First-principles data

With TPSS, we obtain for Co1 Ni2 Pt3 Si3 in I-4m2, no. 119 a calculated bandgap of 0.00 eV.
With PBE0@PBE, we obtain for Cd1 O4 Sn3 in P4mm, no. 99 a calculated bandgap of 1.82 eV.
Calculations on N1 Ta1 Ti1 in P4/nmm, no. 129 (+1% biaxial strain in the (100) plane, other dimensions held) with GGA-PBE yield a calculated bandgap of 0.00 eV.
Calculations on N4 Ti1 Zr3 in P4/mmm, no. 123 (+0.75% biaxial strain in the (001) plane) with GGA-PBE yield a calculated bandgap of 0.00 eV.
Calculations on Ca1 Li2 O4 Si1 in I-42m, no. 121 with r2SCAN+rVV10 yield a calculated bandgap of 6.16 eV.
With GGA-PBEsol, we obtain for normal spinel MgIn2S4 a calculated bandgap of 1.74 eV.
Calculations on Sn3Si5 in Cm (-3.6% uniaxial strain along [100]) with LDA yield a calculated bandgap of 0.00 eV.
Calculations on O6 Tc1 W1 in P4/mmm, no. 123 with GGA-PBEsol yield a calculated bandgap of 0.00 eV.
With revPBE, we obtain for Al1 As1 In1 Sb1 in Pmm2, no. 25 a calculated bandgap of 0.31 eV.
Measurements on unstrained BiB3O6 (C2) find a band gap of 4.55 eV (single crystal). Calculations on BIBO (BiB3O6) (-2.4% uniaxial strain along [001]) with r²SCAN yield a calculated bandgap of 4.40 eV.
Experimentally, O2 Si1 (phase not stated) has a band gap of 9.0 eV (indirect). With r2SCAN+D3(BJ), we obtain for O2 Si1 in C2, no. 5 a calculated bandgap of 6.40 eV.
With GGA-PBE, we obtain for Nb1 Ta1 in P4/nmm, no. 129 (-3% biaxial strain in the (001) plane) a calculated bandgap of 0.00 eV.
With TPSS, we obtain for O4 Si1 Ti1 in Cmmm, no. 65 a calculated bandgap of 1.09 eV.
With HSE, we obtain for As1 Ga4 P1 Sb2 in Pm, no. 6 (on the lattice of In4PSb2As) (remark: doubtful: the step to a band edge, which was taken from another method's bands, may not hold here) a calculated bandgap of 0.00 eV.
With PBE0, we obtain for Hf1 O8 Ti2 Zr1 in I-4, no. 82 (+1.5% biaxial strain in the (001) plane) a calculated bandgap of 5.40 eV.
Experiment gives unstrained CdTe (β, F-43m) a band gap of 1.44 eV (300 K). Calculations on zinc-blende CdTe in F-43m, no. 216 (-0.5% uniaxial strain along [111]) with GGA-PBE yield a calculated bandgap of 0.57 eV.